Calculated properties

G0W0 from r²SCAN, plus r²SCAN's shift by spin-orbit coupling run on Ba2YGaTe5 (space group Cmc21), on the r2SCAN+rVV10 structure finished: calculated Eg^dir = 1.26 eV; vs observed: band gap 1.08 eV (powder, diffuse reflectance)
MACE-MPA-0 (a learned potential that was trained on PBE), at its own relaxed structure and not DFT's run on LuPd3 (space group Pm-3m) finished: formation energy = -0.94 eV/atom
r²SCAN0 run on sodalite-type Ca4Al6WO16 (space group I-43m) finished: effective isotropic shear modulus μ = 39.0 GPa, tensile modulus (isotropic) = 103 GPa, polycrystalline Poisson's ratio ν = 0.316, elastic tensor component C11 = 120 GPa, elastic tensor component C12 = 79.4 GPa, elastic tensor component C13 = 79.4 GPa
r²SCANh run on hexagonal Ni2P finished: volume per atom = 10.7 Å³/atom; vs observed: volume 11.17 Å³/atom (diffraction)
TASK run on cadmium ferrite (CdFe2O4), on the r2SCAN+U structure finished: calculated Eg = 2.16 eV; vs observed: band gap 2.3 eV (n-type electrode)
r²SCAN+rVV10 run on ceria (CeO2) (space group Fm-3m) (remark: without LO-TO splitting) finished: maximum zone-center phonon frequency (no LO-TO splitting) = 442 cm⁻¹; vs observed: highest zone-centre phonon 464 cm⁻¹ (cubic fluorite, ceramic, 300 K, Raman scattering)
r²SCAN+D3 run on TaCl5 (space group C2/m) finished: formation energy = -1.64 eV/atom; vs observed: formation enthalpy -859 kJ/mol (monoclinic, 298 K)
HSE06+D3 run on GdRh2 (space group Fd-3m) finished: net spin moment = 2.32 μ_B/atom; vs observed: saturation moment per atom 2.343 μB (magnetisation in fields up to 50 kOe)
rev-vdW-DF2 run on Heusler Rh2MnSn (space group Fm-3m) (remark: in its own antiferromagnetic order) finished: net spin moment = 0.00 μ_B/atom; vs observed: saturation moment per atom 0.775 μB (L21, spontaneous magnetisation at 4.2 or 5 K)
r²SCAN0 run on K2ZnSn2Se6 (space group P4/ncc) finished: calculated Eg = 3.56 eV; vs observed: K2ZnSn2Se6 (tetragonal): band gap 1.71 eV
revTPSS run on perovskite SrGeO3 finished: elastic tensor component C33 = 324 GPa, elastic tensor component C44 = 149 GPa, elastic tensor component C66 = 149 GPa
B3LYP run on Cs3Sb2Br9 (space group P-3m1) finished: calculated Eg = 3.19 eV; vs observed: optical gap 2.52 eV (powder, absorption edge)
revPBE+D3 run on EuGa2Se4 (space group Fddd) finished: volume per atom = 25.2 Å³/atom; vs observed: volume 26.18 Å³/atom (diffraction)
r²SCAN+rVV10 run on TiP-type MoC finished: lattice constant a = 3.010 Å, lattice constant c = 10.605 Å; vs observed: a = 2.932, c = 10.97 Å (γ′, hexagonal, x-ray diffraction)
HSE06+D3 run on PtS (space group P42/mmc) finished: lattice constant a = 3.448 Å, lattice constant c = 6.051 Å; vs observed: a = 3.47, c = 6.1 Å (cooperite)
DFT-PBE run on TlHgCl3 (space group Pnma) (remark: it relaxed far from the starting structure) finished: volume per atom = 32.7 Å³/atom